Task: estimate the OFR2 result for ordered TaPtSe$_{2.5}$Te$_{1.5}$ (space group No. 156) (remark: doubtful: it includes the strain energy of another functional's geometry).
Answer: enthalpy of formation -0.5 eV per atom

Q: What does PET-OMat-S (machine-learned potential) give for PtFe6Ni7 (space group P4/mmm)?
A: The second-order elastic constant C$_{44}$ is 114.5 GPa, the Poisson's ratio (Voigt–Reuss–Hill average) is 0.304, the polycrystalline longitudinal sound velocity is 5.540 km/s, the S-wave velocity of the polycrystalline material is 2.941 km/s and the Debye temperature (elastic) is 432.2 K.

Task: estimate the r2SCAN+D3(BJ) result for C$_{11}$H$_7$AuIN (space group No. 2) (pressure: 4 GPa).
Answer: d$_{max}$ from H to its first coordination shell 1.081 Å and relative volume variation -17.46 %

Q: What does optB88-vdW give for In3Ga4P6As (space group Cm) (remark: doubtful: it includes the strain energy of another functional's geometry)?
A: The enthalpy of formation is -0.3 eV per atom.

Task: estimate the rVV10 result for C$_{10}$HgMn$_2$O$_{10}$ (space group No. 2) (+1.5% equibiaxial strain in (010)).
Answer: strain-induced change in total energy 0.415 meV per atom and average in-plane stress (tensile positive) 0.281 GPa

Q: What does rev-vdW-DF2 give for tin monoxide (space group No. 29) (uniaxial strain ε = -1.5% along [100])?
A: The average electron effective mass is 0.49 m0.

Task: estimate the PET-OMAD-S (machine-learned potential) result for ordered AuIn$_{0.5}$Ga$_{0.5}$Te$_2$ (space group No. 121) (remark: without LO-TO splitting).
Answer: highest-frequency Γ mode without LO–TO splitting 196 cm⁻¹

Task: estimate the rVV10 result for VSTe (space group No. 10).
Answer: density of electronic states g(E) within roughly 0.2 eV on either side of the Fermi level 0.584 states/eV per atom, spin polarisation near the Fermi level 0.16 %, Voigt–Reuss–Hill shear modulus 21.40 GPa, Young's modulus (Voigt–Reuss–Hill average) 54.27 GPa, maximum local spin moment 1.063 μ_B and Poisson's ratio (Voigt–Reuss–Hill average) 0.268

Q: What does GGA-PBEsol give for Mn$_6$GaGe (space group No. 123) (-1% equibiaxial strain in (100))?
A: The volume per atom is 12 Å³/atom.

Q: What does SevenNet-0 (machine-learned potential) give for NaVO$_2$ (space group No. 13)?
A: The Voigt–Reuss–Hill shear modulus is 50.10 GPa, the Young's modulus (Voigt–Reuss–Hill average) is 128.9 GPa, the highest zone-center phonon frequency of the computed cell is 569.8 cm⁻¹, the Poisson's ratio (Voigt–Reuss–Hill average) is 0.286, the polycrystalline longitudinal sound velocity is 6.496 km/s and the S-wave velocity of the polycrystalline material is 3.556 km/s.

Task: estimate the GGA-PBEsol result for RuNi$_3$Pt$_2$ (space group No. 156) (in the RuNi$_3$Cu$_2$ lattice).
Answer: density of electronic states g(E) within roughly 0.2 eV on either side of the Fermi level 1.405 states/eV per atom, spin polarisation near the Fermi level -37.78 %, maximum local spin moment 0.561 μ_B, E$_{MCA}$ (positive: easy axis, negative: easy plane) -0.049 meV per atom, magnetocrystalline anisotropy constant K (K > 0 for an easy axis) -0.686 MJ/m³ and M$_{orb}$ for the most magnetic atomic species 0.032 μ_B

Q: What does r²SCAN give for NiBiO$_4$ (space group No. 109)?
A: The magnetic moment per atom is 0.2 Bohr magnetons per atom.

Task: estimate the GGA-PBEsol result for MgLiCuSnSTe$_3$ (space group No. 1).
Answer: volume per atom 28 Å³/atom

Q: What does r²SCAN give for Ta$_5$Fe (space group No. 123)?
A: The volume per atom is 17 Å³/atom.

Task: estimate the rVV10 result for zinc telluride (space group No. 129).
Answer: volume per atom 28 Å³/atom
As measured, ZnTe (F-43m) has a volume of 28.22 Å³/atom (diffraction).

Task: estimate the GGA-PBEsol result for CaP$_4$ (space group No. 14).
Answer: lowest optical-branch frequency at the BZ center (negative for an imaginary mode) 70.71 cm⁻¹

Task: estimate the HSE result for TiMoAuAl$_5$ (space group No. 25).
Answer: B$_0$ 138 GPa

Task: estimate the GGA-PBEsol result for Cs2PtI6 (space group Fm-3m) (+1.5% biaxial strain in the (111) plane, other dimensions held).
Answer: calculated band gap 0.4 eV
Experiment gives unstrained Cs2PtI6 (Fm-3m) a band gap of 1.3 eV (powder, experimental gap).

Q: What does HSE give for Dy2BiO2 (space group I4/mmm) (at 2.5 GPa)?
A: The calculated band gap is 0.0 eV.
Experimentally, Dy2BiO2 (ThCr2Si2 type, I4/mmm) at ambient pressure has a band gap of 0 eV (a metal, no gap).

Q: What does revTPSS give for hafnium nitride (space group No. 194) (NiAs-type before relaxation)?
A: The enthalpy of formation is -1.5 eV per atom.
In the lab, HfN (B1, Fm-3m) shows a formation enthalpy of -88.2 kcal/mol (298 K).

Q: What does GGA-PBEsol give for Sr$_2$CdPBi (space group No. 36) (in the Ca$_2$CdPBi lattice)?
A: The average distance from each atom to its closest neighbor is 2.836 Å and the average distance from the Sr site to the atoms in its nearest-neighbour shell is 3.256 Å.

Task: estimate the HISS result for Y$_3$Cu$_3$SeS$_5$ (space group No. 157).
Answer: calculated direct gap E$_g$,dir 3.405 eV and directionally averaged hole effective mass (harmonic mean) 0.493 m0

Task: estimate the HSE result for Co$_3$Pt$_4$Cu (space group No. 123).
Answer: density of electronic states g(E) within roughly 0.2 eV on either side of the Fermi level 0.351 states/eV per atom, spin polarisation near the Fermi level -33.34 %, Voigt–Reuss–Hill shear modulus 62.21 GPa, Young's modulus (Voigt–Reuss–Hill average) 167.5 GPa, second-order elastic constant C$_{11}$ 301.6 GPa and second-order elastic constant C$_{12}$ 76.20 GPa

Q: What does GGA-PBEsol give for Sc$_4$RuCo (space group No. 123) (+1.5% equibiaxial strain in (001))?
A: The magnetic moment per atom is 0.1 Bohr magnetons per atom.